Calculated properties

DFT-HSE06 run on In3BN4 [P-43m], under 6 GPa pressure finished: computed band gap = 0.9 eV
DFT-HSE06 run on Sc-Al-In compound Sc2AlIn [Fm-3m] finished: computed band gap = 0.0 eV
DFT-HSE06 run on InAl3P2Sb2 [R3m] finished: computed band gap = 1.2 eV
DFT-r2SCAN run on scandium tin telluride (ScSnTe) [P4/nmm], under 2 GPa pressure finished: computed band gap = 0.0 eV
PBEsol+D3 run on magnesium zinc nitride (MgZn2N2) [P-3m1], biaxially strained by +1% in the (0001) plane finished: computed band gap = 0.5 eV
DFT-HSE06 run on anatase HfO2 [I4_1/amd] finished: computed band gap = 6.1 eV [observed: HfO2 (monoclinic, P21/c): band gap 5.8 eV]
HSEsol+SOC run on tantalum titanium silicide (TaTiSi) [Cmcm] finished: computed band gap = 0.0 eV
DFT-HSE06 run on Sr2Ni2InSn5 [Amm2] finished: computed band gap = 0.0 eV
revPBE0 run on magnesium oxide (MgO) [P3m1], shear strain of +3.6% between the [1-100] and [11-20] directions finished: computed band gap = 6.0 eV [observed: unstrained MgO (Fm-3m): band gap 7.7 eV (approximate)]
DFT-HSE06 run on hafnium titanium niobium nitride (Hf2Ti3NbN6) [P-3m1] finished: computed band gap = 0.0 eV
vdW-DF2 run on Cd3PbSeTe3 [R3m] finished: computed band gap = 0.4 eV
DFT-HSE06 run on MgZn5S4Se2 [P3m1], biaxially strained by +1% in the (0001) plane finished: computed band gap = 2.8 eV
r²SCAN+D3(BJ) run on InAl3AsSb3 [Cm], at 1 GPa finished: computed band gap = 0.8 eV
BLYP run on CdSb2PbO6 [R3] finished: computed band gap = 1.0 eV
evGW0@r²SCAN run on potassium tantalum arsenide (KTaAs2) [I-42d] finished: computed band gap = 1.2 eV
HSE12s run on SiP [R3m], under 1 GPa pressure finished: computed band gap = 0.5 eV [observed: SiP (Cmc21) at ambient pressure: band gap 1.71 eV]